First-principles data

monoclinic YScInN3 in C2/m by PET-OMat-S+D3(BJ) (machine-learned potential) → formation energy -1.3 eV per atom
monoclinic K4AgAuSb2 in C2/m by PET-MAD-S 1.6 (machine-learned potential) → formation energy -0.6 eV per atom
tetragonal ordered CaZr0.5Ti0.5O3 in I4/m by GGA-PBEsol (remark: doubtful: it includes the strain energy of another functional's geometry) → formation energy -3.3 eV per atom
monoclinic ordered In0.75Ga0.25Se in Cm, nanosheet, layer count 1 by MACE-MPA-0+D3(BJ) (machine-learned potential) → formation energy -0.5 eV per atom
orthorhombic HfZrTiN3 in Imm2 by revPBE (remark: doubtful: it includes the strain energy of another functional's geometry) → formation energy -1.7 eV per atom
rhombohedral LuGaO3 in R3c by r2SCAN meta-GGA (remark: doubtful: it includes the strain energy of another functional's geometry) → formation energy -2.9 eV per atom
C49 TiSi2 by GGA-PBEsol → formation energy -0.7 eV per atom; vs measured: TiSi2 (Fddd): formation enthalpy = -170 kJ/mol (give or take 0.029, by high-temperature calorimetry)
CdNi2O4 in Fd-3m by GGA-PBEsol → formation energy -0.9 eV per atom